DFT results

crystal  symmetry  case  theory  mean atomic volume [Å^3/atom]  measured
chalcopyrite copper indium selenide  -  -  PET-OMat-S (machine-learned potential)  25  volume = 24.30 Å³/atom (293 K, diffraction)
NaCuO  I4/mmm, #139  -  SevenNet-l3i5 (machine-learned potential)  15  volume = 15.27 Å³/atom (diffraction)
stishovite (silicon(IV) oxide)  P42/mnm, #136  -  PBEsol  8  volume = 7.77 Å³/atom (300 K, diffraction)
Si4Ge3C  P-43m, #215  under uniaxial strain of +3% in the [111] direction  SevenNet-0 (machine-learned potential)  19  -
In2Ga2SSe3  P3m1, #156  under uniaxial strain of +1% in the [1-100] direction  r²SCAN+D4  26  -
GeZrN2  R-3m, #166  -  rVV10  13  -
HfTi3Si4  Pm  -  PW91  16  -
hafnium(IV) selenide (HfSe2)  Fm-3m, #225  -  PBEsol  23  -
bismuth tungsten oxide (Bi2WO6)  Cmce, #64  under uniaxial strain of +2% in the [001] direction  PET-OMat-S (machine-learned potential)  14  unstrained Bi2WO6 (Pca21): volume = 13.53 Å³/atom (296 K, diffraction)
rocksalt indium mononitride  Fm-3m, #225  under uniaxial strain of -0.75% in the [001] direction  GFN1-xTB (tight binding)  14  unstrained InN (P63mc): volume = 15.39 Å³/atom (diffraction)
ZrTi3N4  Imma  -  PET-OMAD-S (machine-learned potential)  10  -
Li4SiGeO6  Cm, #8  under uniaxial strain of +2.4% in the [001] direction  PET-OMat-S (machine-learned potential)  11  -
Bi4AsTe4I  C2/m, #12  (100) in-plane biaxial strain of +2%  PBE+D3  35  -
LaYH6O6  P-6, #174  -  MS2  9  -
Cu3Ni  I4/mmm, #139  under uniaxial strain of -2% in the [100] direction  MEAM (force field)  12  -
YAgSTe  Pmm2  -  PET-OMat-S+D3(BJ) (machine-learned potential)  25  -